Simulation summary

According to PBEsol, Sb substituting for Ta in TaNbN2 (Pmm2) (under -1% of biaxial strain in the (010) plane ({11-20} on the underlying hexagonal axes), 25% Sb) has an electronic density of states near the Fermi level (within about 0.4 eV) of 0.127 states/eV per atom.
According to r2SCAN+rVV10, As incorporated on the Se sublattice (AsSe) (site 7 of 7) in trigonal Zr₂Pt₃S₃Se₇ (P3m1) (doped with 14.3% arsenic) has an electronic density of states near the Fermi level (within about 0.4 eV) of 0.208 states/eV per atom.
According to PBEsol, a sheet of HfZrV2S3Se5 has an electronic density of states near the Fermi level (within about 0.4 eV) of 0.436 states/eV per atom, a spin polarization around the Fermi energy of 30.90 %, a highest spin moment of any atom of 0.931 Bohr magnetons and a mixing enthalpy ΔH_mix with respect to Hf₂V₂S₃Se₅ and Zr₂V₂S₃Se₅ in the same 2D structure of 0.300 meV per atom.
According to PBEsol, the (110) surface of B2 FeRh (Pm-3m) (10.6 Å film) (remark: doubtful: it includes the strain energy of another functional's geometry) has an E_surf of 2.2 J m-2.
At the r2SCAN level, Cl substituting for S (site 1 of 2) in FePS3 (C2/m) (16.7% Cl) shows a net spin magnetization integrated over the cell of 7 Bohr magnetons and a highest spin moment of any atom of 3.205 Bohr magnetons.
As measured, GaTe0.5Se0.5 (alloy, monoclinic, C2/m) has a band gap of 1.8 eV (nanostructure, photoluminescence). At the revTPSS level, a sheet of Ga2TeSe (P63mc) (1 layer) shows a calculated lowest direct band-gap energy E_dir of 1.453 eV.
At the r2SCAN level, the (100) surface of HfCoNiSi2 (P4/nmm) (5.5 Å film) shows a vacuum work function of 4.6 eV.
At the LDA level, rhombohedral Zn₂SnGeO₆ (R3) shows an E_form of -1.9 eV atom⁻¹.
According to PBEsol, a two-dimensional structure of CuAl₂S₄ has a cell parameter a of 3.544 angstrom and a distance between the outermost atomic planes of 9.108 angstrom.
At the LDA level, a two-dimensional structure of triclinic PbC₂O₄ (P1̄) (1L) shows a harmonic average of the effective mass of holes over crystal directions of 2.198 m_0.
At the PBE level, the (110) surface of delta′-Ti2N (I41/amd) (5.8 Å film) (remark: doubtful: it includes the strain energy of another functional's geometry) shows an E_surf of 2.7 J m-2.
At the r2SCAN+D3(BJ) level, a two-dimensional structure of rhombohedral LaI₃ (R3̄) (1L) shows an average nearest-neighbor distance of 3.176 angstrom, a distance between the outermost atomic planes of 3.635 angstrom and a cell parameter a of 7.995 angstrom.
According to PBEsol, the (0 1 0) facet of orthorhombic CoNiB (Ima2) (7.4-Å-thick slab) has a vacuum work function of 4.4 eV.
At the LDA level, a neutral Se-on-S antisite (next to 2 Mg and 4 Pb) in Mg2Pb2SSe3 (P1) (32-atom cell, from the pure elements) (remark: doubtful: it includes the strain energy of another functional's geometry) shows a ΔEf of 0.2 eV.
At the PBE level, orthorhombic Fe₃Co₅ (Pmm2) shows a cell parameter a of 2.822 angstrom, a unit-cell edge length b of 4.004 angstrom and a c of 8.026 angstrom.
According to r2SCAN+rVV10, Si incorporated on the B sublattice (SiB) (site 3 of 4) in trigonal GaAlB₄N₆ (P3m1) (doped with 6.25% silicon) has a net spin magnetization integrated over the cell of 1 Bohr magnetons and a highest spin moment of any atom of 0.089 Bohr magnetons.